CaLa12In3 (P4/mmm) was studied in r2SCAN, where its cell volume per atom equals 34 Å³ per atom.
C17H15NO4 (P1) was studied in r2SCAN+rVV10, where its cell volume per atom equals 9 Å³ per atom. Measurements on it find a volume of 10.02 Å³/atom (293 K, diffraction).
Rb2InNpO6 (Fm-3m) was studied in r2SCAN, where its cell volume per atom equals 15 Å³ per atom.
Within r2SCAN, HfZr2Ni3PdAs4 (Pm) is found to have a cell volume per atom of 16 Å³ per atom.
HfZrNiIr (F-43m) was studied in r2SCAN, where its cell volume per atom equals 17 Å³ per atom.
MnIr5 (Cmmm) was studied in r2SCAN, where its cell volume per atom equals 14 Å³ per atom.
Nb4Al (Fmmm) was studied in r2SCAN, where its cell volume per atom equals 18 Å³ per atom.
Tl3AlBr6 (Cmc2_1) was studied in r2SCAN+rVV10, where its cell volume per atom equals 37 Å³ per atom.
Hf2Nb3Ge4 (Pnma) was studied in r2SCAN, where its cell volume per atom equals 17 Å³ per atom.
Ti6WGa5 (C2/m) was studied in r2SCAN, where its cell volume per atom equals 16 Å³ per atom.
Within r2SCAN, La3PdSn2 (Pnma) is found to have a cell volume per atom of 31 Å³ per atom.
Within r2SCAN+rVV10, Ca5TeSe4 (I4/m) is found to have a cell volume per atom of 27 Å³ per atom.
Within r2SCAN, Sr2Au2Zn (Immm) is found to have a cell volume per atom of 26 Å³ per atom.
CuSbSe2 (Pm) was studied in r2SCAN+rVV10, where its cell volume per atom equals 25 Å³ per atom.
Tl5Te2I (I4/mcm) was studied in r2SCAN+rVV10, where its cell volume per atom equals 34 Å³ per atom.
Sr2MgAl7 (P-4m2) was studied in r2SCAN, where its cell volume per atom equals 23 Å³ per atom.
C28H18N4O4S4 (P-1) was studied in r2SCAN+rVV10, where its cell volume per atom equals 11 Å³ per atom.
Within r2SCAN+U, RbFe(HPO3)2 (P6_3mc) is found to have a cell volume per atom of 13 Å³ per atom.
V2CoNi (P4/mmm) was studied in r2SCAN, where its cell volume per atom equals 12 Å³ per atom.
Y2Sc3S4 (P-3m1) was studied in r2SCAN, where its cell volume per atom equals 20 Å³ per atom.
Within r2SCAN+rVV10, C14H12N4O4 (Pc) is found to have a cell volume per atom of 10 Å³ per atom.
Ta6MnAl6 (R-3m) was studied in r2SCAN, where its cell volume per atom equals 16 Å³ per atom.
Within r2SCAN+U, Na2LaPuO6 (P2_1/c) is found to have a cell volume per atom of 14 Å³ per atom.
NdRh2Si2 (I4/mmm) was studied in r2SCAN, where its cell volume per atom equals 17 Å³ per atom. Measurements on NdRh2Si2 (I4/mmm) find a volume of 16.59 Å³/atom (diffraction).